{"formula": "Li2CdSiTe4", "sg": "I-42m, no. 121", "xc": "PBEsol", "mean atomic volume [Å³ per atom]": 29.6}
{"formula": "Mn6Sn2CN", "sg": "C2/m, no. 12", "xc": "HSE06", "remark": "doubtful: it relaxed to a cell whose proportions differ from the given one's by over 8%", "mean atomic volume [Å³ per atom]": 16.2}
{"formula": "Mg2NF", "sg": "Fd-3m, no. 227", "xc": "HSE06", "mean atomic volume [Å³ per atom]": 11.0, "experimental value": "Mg2NF (I41/amd): volume 11.00 Å³/atom (diffraction)"}
{"formula": "InZrF5", "sg": "Cm, no. 8", "xc": "PBEsol", "mean atomic volume [Å³ per atom]": 21.1}
{"formula": "Ir4SbAs3S4", "sg": "R3, no. 146", "xc": "r2SCAN", "mean atomic volume [Å³ per atom]": 17.0}
{"formula": "CsCuCdS2", "sg": "Cmme, no. 67", "xc": "r2SCAN+rVV10", "mean atomic volume [Å³ per atom]": 26.3}
{"formula": "ZrSn3S8", "sg": "Cm, no. 8", "xc": "rev-vdW-DF2", "mean atomic volume [Å³ per atom]": 23.1}
{"formula": "Sr2Cu3O5", "sg": "Cmmm, no. 65", "xc": "PBEsol", "mean atomic volume [Å³ per atom]": 12.9}
{"formula": "NbV5", "sg": "P2/m, no. 10", "xc": "r2SCAN", "mean atomic volume [Å³ per atom]": 14.1}
{"formula": "CaNiAgGe", "sg": "P4/nmm, no. 129", "xc": "PBEsol", "mean atomic volume [Å³ per atom]": 19.1}
{"formula": "ZrNbPd12Sb2", "sg": "I4/mmm", "xc": "HSEsol", "mean atomic volume [Å³ per atom]": 15.4}
{"formula": "In3GaP3Sb", "sg": "Amm2, no. 38", "xc": "HSE06", "mean atomic volume [Å³ per atom]": 26.4}
{"formula": "Ba3LaSr4Zn2", "sg": "Amm2, no. 38", "xc": "SevenNet-l3i5 (machine-learned potential)", "mean atomic volume [Å³ per atom]": 46.4}
{"formula": "CoIr3Sb4P4", "sg": "P1, no. 1", "xc": "PBEsol", "mean atomic volume [Å³ per atom]": 17.8}
{"formula": "PbFCl-type PbFI", "xc": "rev-vdW-DF2", "mean atomic volume [Å³ per atom]": 26.5, "experimental value": "volume 26.33 Å³/atom (293 K, diffraction)"}
{"formula": "Ba4AgGe", "sg": "C2/c", "xc": "r2SCAN", "mean atomic volume [Å³ per atom]": 43.5}
{"formula": "In4Al2B2SbAs7", "sg": "Cm, no. 8", "xc": "PBEsol", "mean atomic volume [Å³ per atom]": 23.5}
{"formula": "WCu4", "sg": "C2/m, no. 12", "xc": "r2SCAN", "mean atomic volume [Å³ per atom]": 12.7}
{"formula": "Th4Cu3AgAs4O4", "sg": "I-42m", "xc": "PBEsol", "mean atomic volume [Å³ per atom]": 16.5}
{"formula": "SrCuSF", "sg": "P4/nmm", "xc": "PET-MAD-S 1.6 (machine-learned potential)", "mean atomic volume [Å³ per atom]": 16.8, "experimental value": "volume 16.94 Å³/atom (diffraction)"}
{"formula": "YMnAl3", "sg": "Pm-3m, no. 221", "xc": "PET-OMat-S (machine-learned potential)", "mean atomic volume [Å³ per atom]": 18.8}
{"formula": "Y4HfZr2O12", "sg": "P-1", "xc": "PBEsol", "mean atomic volume [Å³ per atom]": 13.0}
{"formula": "ScVB4", "sg": "P6/mmm, no. 191", "xc": "PET-OMAD-S (machine-learned potential)", "mean atomic volume [Å³ per atom]": 8.6}
{"formula": "Zr2Si2TeSe", "sg": "P4mm, no. 99", "xc": "PET-OMat-S (machine-learned potential)", "mean atomic volume [Å³ per atom]": 20.8}
{"formula": "Ti2Os3RuSi2", "sg": "Pn-3m", "xc": "r2SCAN", "mean atomic volume [Å³ per atom]": 13.5}
{"formula": "Au4In3Sb", "sg": "Pmm2, no. 25", "xc": "HSE06", "remark": "doubtful: it relaxed to a cell whose proportions differ from the given one's by over 8%", "mean atomic volume [Å³ per atom]": 21.4}
{"formula": "Zr6AlCrO2", "sg": "Amm2, no. 38", "xc": "HSE12s", "mean atomic volume [Å³ per atom]": 16.7}
{"formula": "Rb2NiCl5", "sg": "I4mm, no. 107", "xc": "HSE06", "mean atomic volume [Å³ per atom]": 30.9}
{"formula": "CoFe3PtNi3", "sg": "Cm, no. 8", "xc": "PBEsol", "mean atomic volume [Å³ per atom]": 11.4}
{"formula": "GaAl4N5", "sg": "Immm", "xc": "HSE06", "mean atomic volume [Å³ per atom]": 8.4}
{"formula": "TaNbCo2P2", "sg": "Pmn21, no. 31", "xc": "SOGGA11", "mean atomic volume [Å³ per atom]": 13.2}
{"formula": "Cu2SnCl6", "sg": "R-3", "xc": "PET-OMat-S+D3(BJ) (machine-learned potential)", "mean atomic volume [Å³ per atom]": 22.7}